| crystal | space group | functional | remark | result | experimental value |
|---|---|---|---|---|---|
| La4InSbS9 | P41212 | HSEsol | - | formation energy from the elements -1.83 eV/atom | - |
| antifluorite Be2C | - | HSE06 | - | mean atomic volume 6.7 A^3/atom | volume = 6.77 Å³/atom (diffraction) |
| tolbachite (CuCl2) | C2/m | rev-vdW-DF2 | - | a-axis lattice constant 6.945 Å; length of lattice vector b 3.300 Å; unit-cell parameter c 6.669 Å; unit cell parameter beta 121.32 deg | a = 6.904, b = 3.3, c = 6.824 Å (298 K, powder X-ray diffraction, on the paper's own axes) |
| CsVO3 | Pbcm | LDA | - | a-axis lattice constant 5.200 Å; length of lattice vector b 11.851 Å; unit-cell parameter c 5.701 Å | a = 5.393, b = 12.249, c = 5.786 Å (diffraction, on the paper's own axes) |
| benitoite-type BaTiSi3O9 | - | RPBE | - | bulk modulus B0 99 GPa | bulk modulus = 117.9 GPa (benitoite, low-pressure hexagonal, single crystal, single-crystal X-ray diffraction compression) |
| rhombohedral LaAlO3 | R-3c | AM05 | - | mean atomic volume 10.8 A^3/atom | volume = 10.85 Å³/atom (diffraction) |
| orthorhombic EuF3 | - | vdW-DF3-opt2 | - | net magnetic moment μ 1.50 μ_B/atom | - |
| Y2Fe14B | P42/mnm | LDA | - | mean atomic volume 11.5 A^3/atom | volume = 13.54 Å³/atom (diffraction) |
| 1T-SnSe2 | P-3m1 | HSE06 | - | theoretical bandgap 1.43 eV | band gap = 1.0 eV (1T layered hexagonal (trigonal), optical absorption) |
| UAs2 | P4/nmm | PBE+D3 | - | site-resolved spin magnetic moment of U 1.36 μB | ordered moment = 1.6 μB (for U, 4.2 K) |
| scheelite-type BaMoO4 | - | rev-vdW-DF2 | - | bulk modulus B0 62 GPa | bulk modulus = 56 GPa (scheelite, high-pressure synchrotron powder X-ray diffraction) |
| Tl2TeBr6 | P4/mnc | HSE06+D3 | D3 may have made this false | mean atomic volume 32.3 A^3/atom | volume = 33.10 Å³/atom (diffraction) |
| Zn2MoO4(SeO3) | P21 | RPBE | it relaxed far from the starting structure | formation energy from the elements -1.41 eV/atom | - |
| BaCuSeF | P4/nmm | PBE | - | mean atomic volume 20.9 A^3/atom | - |
| Nb2CAs MAX phase | P63/mmc | OFR2 | - | elastic stiffness constant C33 371 GPa; elastic stiffness constant C44 173 GPa; elastic stiffness constant C66 112 GPa | - |
| Bi2ZnB2O7 | Pba2 | PBEsol | - | optical permittivity ε_opt 4.71 | - |
| scheelite-type CaMoO4 | - | PBE | - | optical permittivity ε_opt 3.87 | - |
| Cd4As2I3 | Pa-3 | r2SCAN+rVV10, corrected for spin-orbit coupling | - | theoretical bandgap 1.78 eV | - |
| γ-TiAl | P4/mmm | BLYP | - | formation energy from the elements -0.40 eV/atom | formation enthalpy = -72.7 kJ/mol |
| Cd12Ge17B8O58 | P-4 | HSEsol | - | mean atomic volume 10.8 A^3/atom | volume = 11.02 Å³/atom (293 K, diffraction) |
| OsO2 | P42/mnm | PET-OMat (a learned potential that was trained on PBE), at its own relaxed structure and not DFT's | - | mean atomic volume 10.9 A^3/atom | volume = 10.75 Å³/atom (diffraction) |
| pyrite-type NiS2 | Pa-3 | rev-vdW-DF2 | - | a-axis lattice constant 5.605 Å | a = 5.68 Å (cubic) |
| CrB | Cmcm | r2SCAN0 | - | formation energy from the elements -0.13 eV/atom | formation enthalpy = -75.4 kJ/mol (orthorhombic) |
| Eu2O2(SO4) | C2/c | vdW-DF-cx | - | site-resolved spin magnetic moment of Eu 6.03 μB; site-resolved spin magnetic moment of O 0.25 μB | - |